K2SbNbO6 (space group #25) by GGA-PBEsol => volume per atom 12.6 Å^3/atom
SrAg4CTe (space group #160) by PET-MAD-S 1.6 (machine-learned potential) => volume per atom 20.9 Å^3/atom
MnS (space group Fm-3m) by HSE03 (remark: not the ground state) => theoretical electronic band gap 0.00 eV
WGeSi (space group Cmmm), -1.2% biaxial strain in the (001) plane by GGA-PBE => length of lattice vector a 4.598 Å, unit-cell parameter b 7.978 Å, length of lattice vector c 4.668 Å, crystal density 11.04 g cm⁻³, average nearest-neighbor distance 2.628 Å, shortest Si–neighbor distance in the first coordination shell 2.583 Å
Ru3Ir (space group #164), (11-20)-plane biaxial strain: -1% by PET-OMat-S (machine-learned potential) => volume per atom 13.8 Å^3/atom
KHgSb (space group #194) by GGA-PBEsol => E_form -0.36 eV/atom
gallium(II) sulfide (GaS) (space group #187) by PBE+D3(BJ) => volume per atom 21.4 Å^3/atom; vs observed: GaS (P63/mmc): volume = 21.57 Å³/atom (diffraction)
InGa2AlAs4 (space group #160), -3% [0001] uniaxial strain, lateral dimensions fixed by GGA-PBE => strain energy 9.133 meV per atom, uniaxial stress σ (positive in tension) -3.872 GPa